Compound, Symmetry, System, Functional, Remark, Result, lab value
MoSbAs22Te12Se24, Pm, -, r²SCAN+rVV10, -, D_calc 5.60 g cm⁻³; decomposition energy ΔEd (compound minus competing phases) 23 meV atom⁻¹; cohesive energy per atom 2.96 eV atom⁻¹; DOS at the Fermi level 0.00 per eV per atom, -
monoclinic K11Zn8InF28, C2/m, -, r²SCAN+rVV10, -, bulk elastic modulus 67 GPa, -
orthorhombic SnOF2, Pnma, (100) face, r²SCAN+rVV10, -, ionisation energy 10.01 eV, -
orthorhombic NaO2, Cmce, -, DFT (r2SCAN), -, ΔEf -0.85 eV atom⁻¹, NaO2 (Fm-3m): formation enthalpy -260.2 kJ/mol (298 K)
hexagonal ScTaW2C4, P63mc, -, DFT (r2SCAN), -, D_calc 12.19 g cm⁻³; decomposition energy ΔEd (compound minus competing phases) 47 meV atom⁻¹; cohesive energy per atom 7.75 eV atom⁻¹; DOS at the Fermi level 0.17 per eV per atom, -
cubic perovskite BaSnO3, -, -, hybrid DFT (HSE06), -, computed direct gap Eg^dir 2.95 eV, "smallest direct gap 3.57 eV (cubic perovskite, single crystal, 300 K, STEM-EELS)"
tetragonal PdCu2Be6, I41/amd, -, r²SCAN+rVV10, -, D_calc 5.80 g cm⁻³; decomposition energy ΔEd (compound minus competing phases) -1 meV atom⁻¹; cohesive energy per atom 4.25 eV atom⁻¹; DOS at the Fermi level 0.20 per eV per atom, -
SiS2, Fdd2, -, "r²SCAN+rVV10, without spin-orbit coupling, over all directions", -, conduction-band effective mass 0.75 m0, -
monoclinic AgGaV2O7, C2, -, hybrid DFT (HSE06), -, net spin moment 0.00 μ_B/atom, -
V3Cu4, Fmmm, -, DFT (PBEsol), -, bulk elastic modulus 180 GPa, -
HfZrSe, P4/nmm, -, DFT (r2SCAN), -, weighted surface energy of the Wulff shape 0.56 J/m²; Wulff area ratio A_{hkl}/A_total for the dominant form 71 %; flatness of the equilibrium crystal habit 4.76; elongation of the Wulff shape 1; equilibrium morphology sphericity 0.62; energy of formation of a 5 nm nanocrystal -0.820 eV atom⁻¹, -
Sc4Ti2Cu8Be12Zn3, I4/mmm, -, DFT (r2SCAN), -, average formation energy E_f for a vacancy set 1.82 eV, -
ilmenite-type ZnSiO3, R-3, -, HSE06+D3, -, net spin moment 0.00 μ_B/atom, -
tetragonal In2SiTe, I-42d, (110) face, r²SCAN+rVV10, -, ionisation energy 4.97 eV, -
double perovskite Eu2HoTaO6, -, (001) face, DFT (r2SCAN), may be polar, surface formation energy 1.22 J/m², -
rhombohedral Ag2Ta4O11, R-3c, -, evGW0 from r²SCAN, -, evGW0 direct band gap 4.67 eV, band gap 3.9 eV (powder)
orthorhombic Cr4AlB4, Immm, -, DFT (r2SCAN), -, shear elastic modulus 215 GPa; tensile modulus 498 GPa, -
triclinic BiTcO5, P-1, -, r²SCAN+rVV10, -, D_calc 5.85 g cm⁻³; decomposition energy ΔEd (compound minus competing phases) -27 meV atom⁻¹; cohesive energy per atom 4.82 eV atom⁻¹, -
tetragonal TaCuGa2, P4/mmm, (111) face, DFT (r2SCAN), -, work function Φ 4.68 eV, -
rhombohedral Na2Ta6C7, R-3m, He interstitial, DFT (r2SCAN), -, change in the cell's net magnetic moment due to a single helium interstitial 0.00 μB, -
tetragonal Ag2Al, P4/nmm, -, DFT (r2SCAN), -, ΔEf 0.01 eV atom⁻¹, -
orthorhombic MnTi2O6, Pbcn, -, DFT (r2SCAN), -, computed energy gap 1.78 eV, -
monoclinic Al4Ge3O12, C2/c, -, DFT (r2SCAN), -, computed energy gap 4.30 eV, -
β-NaLiSO4, P31c, -, DFT (r2SCAN), -, V/N 11.7 Å3/atom, "volume 11.83 Å³/atom (296 K, diffraction)"